With DFT (LDA), we obtain for CsNO3 (space group R32, #155) (remark: without LO-TO splitting) a highest Γ-point phonon frequency of 1396 cm⁻¹.

Calculations on AgCu3Ti2 (space group P-6m2, #187) with SCAN (remark: doubtful: it includes the strain energy of another functional's geometry) yield a ΔE_f of -0.1 eV/atom.

Calculations on ordered CuIn0.5Al0.5O2 (space group C2/m, #12) with LC-ωPBE+SOC yield a calculated E_g of 7.9 eV.

Calculations on Cl2CuK (space group I-42d, #122) with DFT-PBEsol yield a C13 of 17.99 GPa, a C33 of 20.85 GPa, a C44 of 9.51 GPa, an isotropic Poisson ratio (VRH) of 0.347, an isotropic aggregate V_P of 3.398 km s⁻¹ and a polycrystalline shear wave velocity of 1.645 km s⁻¹.

Calculations on C2CoMg2Ni5 (space group I4/mmm, #139) with DFT-PBEsol yield a ΔH_mix relative to Co3MgC (Pm-3m) and Ni3MgC (Pm-3m) of 0.015 meV/atom, an isotropic Poisson ratio (VRH) of 0.333, an isotropic aggregate V_P of 6.643 km s⁻¹, a polycrystalline shear wave velocity of 3.321 km s⁻¹ and an elastic-constant Debye temperature T_D of 503.7 K.

Calculations on Cd4Mg2S3Se3 (space group P2/m, #10) with DFT-PBEsol (remark: without LO-TO splitting) yield a highest Γ-point phonon frequency of 287 cm⁻¹.

Calculations on ordered Mg1.5Zn0.5OS (space group Pmm2, #25) with SevenNet-0 (machine-learned potential) yield a maximum zone-centre phonon frequency ω_max of the modelled cell of 589.5 cm⁻¹.

With MACE-MPA-0 (machine-learned potential), we obtain for SeSnSr2Te3 (space group Ama2, #40) a ΔE_f of -1.1 eV/atom.

Calculations on MoNbW10 (space group P-1, #2) with PET-MAD-S 1.6 (machine-learned potential) yield a wavenumber of the lowest-lying optical phonon at the Brillouin zone centre (negative if imaginary) of 121.4 cm⁻¹.

Calculations on Pd2TaW (space group P4mm, #99) with DFT-PBEsol yield a wavenumber of the lowest-lying optical phonon at the Brillouin zone centre (negative if imaginary) of 85.79 cm⁻¹.

Calculations on ordered InP0.5As0.5 (space group P3m1, #156) with GFN1-xTB (tight binding) (remark: without LO-TO splitting) yield a highest Γ-point phonon frequency of 347 cm⁻¹.

With MS1, we obtain for ordered In0.2Al0.8P0.6As0.4 (space group I-4m2, #119) a ΔE_f of -0.6 eV/atom.

Calculations on LiRh2Zr (space group P4/mmm, #123) (+3.6% shear strain between [110] and [001]) with DFT-HSE06 yield a calculated E_g of 0.0 eV.

With DFT-PBEsol, we obtain for MgO4S (space group I-4, #82) (+0.5% uniaxial strain along [001]) a cell volume per atom of 17 Å^3/atom. As measured, unstrained MgO4S (Pnma) has a volume of 11.35 Å³/atom (diffraction).

Calculations on ScCo3C (space group Pm-3m) with DFT-PBEsol yield a cell volume per atom of 11 Å^3/atom.

With SevenNet-l3i5 (machine-learned potential), we obtain for Cd3S2Se (space group Cmc21, #36) a wavenumber of the lowest-lying optical phonon at the Brillouin zone centre (negative if imaginary) of 37.85 cm⁻¹.

Calculations on CuPdScY (space group F-43m, #216) with DFT-r2SCAN yield a cell parameter a of 6.766 Å, a mass per unit volume of 6.516 g/cc and a mean nearest-neighbour distance of 2.930 Å.

Calculations on AcAgOSe (space group P4/nmm, #129) with DFT (LDA) yield a bulk modulus K of 80 GPa.

With DFT-HSE06, we obtain for BaCa2LaIr (space group P4/mmm) (remark: doubtful: it includes the strain energy of another functional's geometry) a ΔE_f of -0.3 eV/atom.

Calculations on CrTa5 (space group C2/m, #12) (+2% uniaxial strain along [001]) with r2SCAN+rVV10 yield a calculated E_g of 0.0 eV.

With PET-MAD-S 1.6 (machine-learned potential), we obtain for SrCu2GaSn (space group Imm2) a bulk modulus K of 63 GPa.

With BEEF-vdW, we obtain for Se8Sn2WZr (space group C2/m, #12) an electronic DOS in a window of about ±0.4 eV centered on the Fermi energy of 0.498 states/eV per atom.

Calculations on BeHg3S4 (space group I-42m, #121) with DFT-PBEsol yield a bulk modulus K of 68 GPa.

Calculations on Ag2CdSe2Te2Zr (space group Fmm2, #42) with DFT-PBEsol yield a wavenumber of the lowest-lying optical phonon at the Brillouin zone centre (negative if imaginary) of 20.34 cm⁻¹.

Calculations on Ba4CaSe5 (space group R-3m) (+2.25% shear strain between [0001] and [1-100]) with DFT-r2SCAN (remark: without LO-TO splitting) yield a highest Γ-point phonon frequency of 216 cm⁻¹.

With DFT-PBEsol, we obtain for B2Mo (space group Pmmn, #59) (remark: without LO-TO splitting) a highest Γ-point phonon frequency of 768 cm⁻¹.

Calculations on AsBePPb (space group I212121, #24) with DFT-HSE06 yield a calculated minimum direct band gap of 0.578 eV.

With DFT-HSE06, we obtain for Ti4MoNi (space group P4/mmm) a cell volume per atom of 15 Å^3/atom.

With PET-OMat-S (machine-learned potential), we obtain for ordered KNa0.5Rb0.5AgBi (space group Pm, #6) a G_H of 6.40 GPa, a polycrystalline Young's modulus (Hill) of 16.78 GPa, a maximum zone-centre phonon frequency ω_max of the modelled cell of 155.9 cm⁻¹, a ΔH_mix relative to K3RbAg2Bi2 (Pm) and Na3RbAg2Bi2 (Pm) of 4.274 meV/atom, an isotropic Poisson ratio (VRH) of 0.311 and an isotropic aggregate V_P of 2.230 km s⁻¹.

Calculations on C4NbTa2V (space group Pmmm, #47) with PET-OMAD-S (machine-learned potential) yield a bulk modulus K of 294 GPa.

Calculations on CsNa2RhCl6 (space group R-3) (at 2 GPa) with DFT-PBEsol yield a calculated minimum direct band gap of 2.020 eV.

With DFT-HSE06, we obtain for MgRuSc2 (space group P4/mmm, #123) (at 1.5 GPa) a cell volume per atom of 20 Å^3/atom.